DFT results

| compound | symmetry | case | theory | remark | result | experiment |
|---|---|---|---|---|---|---|
| 2H-barium nickelate | P6$_3$/mmc | uniaxial [0001] strain of -3% | HISS+SOC | without LO-TO splitting | highest zone-center phonon frequency 722 cm⁻¹ | - |
| Cs$_2$Ag$_2$ThS$_4$ | C2/m | - | GGA-PBEsol | - | shear modulus (Hill average) 18.88 GPa; Young's modulus (Hill average) 48.61 GPa; Poisson's ratio (Hill average) 0.287; longitudinal speed of sound in a polycrystal 3.311 km/s; transverse speed of sound in a polycrystal 1.809 km/s | - |
| BaBi$_2$ZrO$_6$ | R-3 | P = 3 GPa | r2SCAN meta-GGA | without LO-TO splitting | highest zone-center phonon frequency 659 cm⁻¹ | - |
| La$_3$Zn$_2$Sn$_2$ | Immm | - | r2SCAN meta-GGA | - | density of states within about 0.4 eV of the Fermi level 0.762 states/eV per atom | - |
| L12 MnPt$_3$ | - | - | LDA (VWN) | - | net magnetic moment 1.04 μB per atom | saturation moment per atom = 1.03 μB (Cu3Au type, 77 K) |
| Na$_3$LiSn$_2$O$_6$ | P1 | - | r2SCAN meta-GGA | - | volume 13.9 Å³ per atom | - |
| CClN | Pmmn | at 3 GPa | DFT-LDA | without LO-TO splitting | highest zone-center phonon frequency 2248 cm⁻¹ | CClN (Pmmn) at ambient pressure: highest zone-centre phonon = 2210 cm⁻¹ (polycrystal, 78 K, Raman) |
| Ag$_2$HgSiS$_2$Se$_2$ | Fmm2 | - | HSE06 hybrid DFT | - | calculated band gap 1.09 eV | - |
| CoNiGeSi | Pmn2$_1$ | in the IrNiGeSi lattice | MS-PBEl | doubtful | density of states within about 0.2 eV of the Fermi level 0.273 states/eV per atom | - |
| WTiPd4 | P4/mmm | - | r2SCAN meta-GGA | - | volume 15.1 Å³ per atom | - |
| Bi$_2$P$_2$Te$_4$I$_3$Br | Cm | - | DFT-LDA | - | hole mass (harmonic mean over directions) 0.410 m_e | - |
| antimony selenobromide | R3m | - | HSE06+D3(BJ) | - | formation energy -0.51 eV per atom | - |
| GaAl$_2$As$_3$ | P31m | - | DFT-LDA | doubtful: it includes the strain energy of another functional's geometry | formation energy -0.43 eV per atom | - |
| LuS$_2$ | C2/m | - | r2SCAN meta-GGA | - | lattice constant a 8.731 Å; lattice constant b 4.147 Å; lattice constant c 7.194 Å; density 6.125 g/cm³; mean distance to the nearest neighbour 2.473 Å; β of the conventional cell 95.39 ° | - |
| Cs$_2$SrZnBr$_6$ | Fm-3m | - | MACE-MPA-0 (machine-learned potential) | - | formation energy -1.76 eV per atom | - |
| Sr$_3$GeO | Imma | - | DFT-LDA | - | volume 24.0 Å³ per atom | Sr3GeO (Pnma): volume = 25.73 Å³/atom (diffraction) |